DFT results

With MACE-MPA-0 (machine-learned potential), we obtain for Fe2 Mn1 N1 Zn1 [P4/mmm] a mean atomic volume of 11.0 A^3/atom.
Experiment gives unstrained BAs (F-43m) a volume of 13.63 Å³/atom (diffraction). Calculations on c-boron monoarsenide (-1% biaxial strain parallel to (110)) with r²SCAN yield a mean atomic volume of 13.5 A^3/atom.
Calculations on Cd1 Ga1 In1 Se2 Te2 [C2] (pressure: 3 GPa) with PET-MAD-S 1.6 (machine-learned potential) yield a mean atomic volume of 28.9 A^3/atom.
With r2SCAN+SOC, we obtain for ordered Sn₀.₈₇₅Ge₀.₁₂₅ [Cm] (pressure: 6 GPa) a mean atomic volume of 30.3 A^3/atom.
With GGA-PBEsol, we obtain for ordered Mg₀.₅Hg₀.₅Te [P4̄m2] a mean atomic volume of 33.9 A^3/atom.
In experiments on YAg (Pm-3m), the volume is 23.70 Å³/atom (diffraction). With r²SCAN, we obtain for YAg [Pm-3m] a mean atomic volume of 23.8 A^3/atom.
With HISS, we obtain for Mg5PdZn [P4/mmm] a mean atomic volume of 20.3 A^3/atom.
With WC, we obtain for Pb1 Pt2 Sn1 [P6̄m2] a mean atomic volume of 21.2 A^3/atom.
Calculations on C2 In1 K1 O6 [R3̄] with HISS yield a mean atomic volume of 13.1 A^3/atom.
With SevenNet-l3i5 (machine-learned potential), we obtain for Hf2 Ru1 Zn1 [Fm3̄m] a mean atomic volume of 17.7 A^3/atom.
With r²SCAN, we obtain for GdMnFeSi2 [I-4m2] (remark: doubtful) a mean atomic volume of 16.0 A^3/atom.
Calculations on Cl6 K1 Pb2 Tl1 [R3] with r2SCANh yield a mean atomic volume of 33.3 A^3/atom.
With r2SCAN+rVV10, we obtain for Mg3Mn2HgS6 [P3m1] (remark: not the ground state) a mean atomic volume of 22.8 A^3/atom.
With r2SCAN+rVV10, we obtain for Pd1 Rh1 [P4/mmm] a mean atomic volume of 14.2 A^3/atom.
Experiment gives Rh (Fm-3m) at ambient pressure a volume of 13.75 Å³/atom (diffraction). With LDA, we obtain for hcp Rh [P63/mmc] (at 8 GPa) a mean atomic volume of 13.0 A^3/atom.
With GGA-PBEsol, we obtain for Cd4S3Se [I4/mmm] a mean atomic volume of 20.2 A^3/atom.